Computed values

Mg<sub>5</sub>Al<sub>2</sub>Te<sub>4</sub>Se<sub>4</sub> (I-4m2) by r2SCAN+rVV10 → volume 29.9 Å³/atom
LiHg30CmSe8S24 (Cm) by r2SCAN+rVV10 → volume 26.3 Å³/atom
Sr<sub>4</sub>As<sub>2</sub>S (I-42d) by DFT-r2SCAN → volume 29.3 Å³/atom
Li2Sn2TeSe2 (R-3m) by r2SCAN+rVV10 → volume 24.8 Å³/atom
Sc<sub>2</sub>VO<sub>5</sub> (P1) by r2SCAN+U → volume 11.0 Å³/atom [experimental value: Sc2VO5 (I-4): volume 11.08 Å³/atom (296 K, diffraction)]
SbAsTe<sub>3</sub> (C2/m) by HSE06+D3 → volume 28.7 Å³/atom
Cu<sub>16</sub>Mg<sub>7</sub>PdSi<sub>8</sub>Se<sub>24</sub>S<sub>8</sub> (Cm) by r2SCANh → volume 20.9 Å³/atom
CsNb<sub>16</sub>V<sub>9</sub>Cr<sub>12</sub>Si<sub>6</sub>Sb<sub>2</sub> (P-6m2) by DFT-r2SCAN → volume 16.1 Å³/atom